Calculated properties

LuRbTe$_{2}$ (#194) by r²SCAN → volume 36.6 Å³/atom
FeNiNa$_{2}$O$_{4}$ (#12) by r²SCAN+U → volume 10.2 Å³/atom
SnPbTh$_{6}$C$_{2}$ (#225) by r²SCAN → volume 26.3 Å³/atom
Fe$_{2}$SiO$_{4}$ (#11) by r²SCAN+U → volume 10.6 Å³/atom [observed: Fe2SiO4 (Pnma): volume = 10.91 Å³/atom (77 K, diffraction)]
MoCrF$_{6}$ (#148) by GGA-PBE → volume 14.0 Å³/atom
SnBrF (#62) by r²SCAN+rVV10 → volume 23.0 Å³/atom
Ag$_{2}$CaGeS$_{4}$ (#31) by r²SCAN → volume 24.0 Å³/atom
K$_{2}$Cu$_{2}$CdC$_{6}$N$_{6}$ (#12) by r²SCAN → volume 18.3 Å³/atom
Nb$_{2}$Sc$_{3}$Li$_{3}$C$_{4}$ (#166) by GGA-PBEsol → volume 15.1 Å³/atom
Ag$_{2}$CsAs (#129) by r²SCAN → volume 31.6 Å³/atom
LuSrNaCl$_{6}$ (#146) by GGA-PBE → volume 31.1 Å³/atom
MgSrGe (#62) by HSE06 → volume 25.9 Å³/atom
Sn$_{9}$Si$_{16}$O$_{30}$S$_{20}$ (#8) by r²SCAN+rVV10 → volume 18.4 Å³/atom
NbNCl$_{2}$ (#11) by r²SCAN+rVV10 → volume 23.9 Å³/atom
Eu$_{2}$O$_{2}$H (#160) by GGA-PBE → volume 15.6 Å³/atom
Al$_{2}$Fe$_{15}$Th$_{2}$ (#166) by r²SCAN → volume 14.3 Å³/atom
LuMgBC2 (I-4m2) by r²SCAN → volume 16.9 Å³/atom
SrInGaH2 (P3m1) by r²SCAN → volume 17.7 Å³/atom
Eu$_{3}$Li$_{4}$Sb$_{4}$ (#71) by r²SCAN → volume 24.7 Å³/atom
Bi2C40(CO3)3 (R3) by r²SCAN+rVV10 → volume 9.7 Å³/atom
FeI$_{3}$O$_{9}$ (#173) by r²SCAN → volume 15.1 Å³/atom
MnNiSe$_{2}$ (#5) by r²SCAN → volume 22.1 Å³/atom
Cs$_{2}$SiF$_{6}$ (#164) by HSE06 → volume 18.5 Å³/atom [observed: Cs2SiF6 (Fm-3m): volume = 19.52 Å³/atom (diffraction)]
Be$_{2}$Co (#181) by r²SCAN → volume 8.4 Å³/atom